DFT results

DFT-r2SCAN run on CsSn (space group C2/c, no. 15) finished: calculated density = 4.23 g/cm3, formation energy with respect to competing phases = 7 meV/atom, cohesive energy = 2.38 eV/atom
DFT-r2SCAN run on LiNiFeO4 (space group Imma, no. 74) finished: atomic volume = 9.4 A^3/atom
r2SCAN+rVV10 run on KMnS2 (space group C2/c, no. 15) finished: atomic volume = 25.7 A^3/atom
DFT-PBE run on Ba3MoB2O9 (space group P1, no. 1) finished: calculated density = 4.36 g/cm3, formation energy with respect to competing phases = 59 meV/atom, cohesive energy = 6.14 eV/atom
DFT-HSE06 run on BaCuSF (barium copper sulfur fluoride) (space group P4/nmm, no. 129) finished: calculated Eg (direct) = 2.82 eV, calculated density = 5.45 g/cm3, formation energy with respect to competing phases = -8 meV/atom; vs measured: band gap = 3.2 eV (P4/nmm, 298 K, bulk, undoped)
r2SCAN+D4 run on SiOSeCl6 (space group P-1, no. 2) finished: ΔEf = -1.07 eV/atom
DFT-PBE run on TlBO3 (space group R-3c, no. 167) finished: calculated density = 7.27 g/cm3, formation energy with respect to competing phases = 3 meV/atom, cohesive energy = 5.05 eV/atom
DFT-r2SCAN run on Mg2Ti3N5 (space group I4_1/a, no. 88) finished: modulus of rigidity = 184 GPa, E = 438 GPa
r2SCAN+U run on Mn2Fe3Ti3O12 (space group P1, no. 1) finished: calculated density = 4.79 g/cm3
r2SCAN+U run on Co3As2O6 (space group I-43m, no. 217) finished: calculated density = 4.20 g/cm3
DFT-r2SCAN run on CrAl8 (space group P-31m, no. 162) finished: ΔEf = -0.05 eV/atom
r2SCAN+rVV10 run on NaZnSb (sodium zinc antimonide) (space group P6_3/mmc, no. 194) finished: atomic volume = 25.4 A^3/atom; vs measured: NaZnSb (P4/nmm): volume = 24.61 Å³/atom (diffraction)
DFT-HSE06 run on Sr2BiScO6 (space group P2_1/c, no. 14) finished: calculated bandgap energy = 3.70 eV
DFT-r2SCAN run on NdCuS2 (space group P21/c) finished: ΔEf = -1.61 eV/atom
rev-vdW-DF2 run on TaTe2 (tantalum ditelluride) (space group R3m, no. 160) finished: ΔEf = -0.31 eV/atom
DFT-r2SCAN run on Li8O(BO3)2 (space group P-1, no. 2) finished: atomic volume = 9.1 A^3/atom
DFT-r2SCAN run on BaLaTiO4 (space group P4/nmm, no. 129) finished: atomic volume = 14.6 A^3/atom
DFT-r2SCAN run on LiNbIrGa (space group F-43m, no. 216) finished: net spin moment = 0.00 μ_B/atom
DFT-r2SCAN run on Lu2ThS4 (space group Cmmm, no. 65) finished: atomic volume = 23.1 A^3/atom
DFT-PBE run on CsCdI3 (cesium cadmium triiodide) (space group P6_3/mmc, no. 194) finished: net spin moment = 0.00 μ_B/atom
DFT-r2SCAN run on BeFe2O4 (beryllium ferrite) (space group Pnma, no. 62) finished: atomic volume = 9.3 A^3/atom
r2SCAN+rVV10 run on Bi2GaAlO6 (space group Cm, no. 8) finished: calculated density = 8.25 g/cm3, cohesive energy = 4.90 eV/atom
r2SCAN+rVV10 run on FeClF2 (space group P42_12, no. 90) finished: atomic volume = 16.6 A^3/atom
DFT-PBE run on Pb2SiO4 (lead orthosilicate) (space group P2_1, no. 4) finished: ΔEf = -1.84 eV/atom; vs measured: Pb2SiO4 (phase not stated): formation enthalpy = -1363.1 kJ/mol (298 K)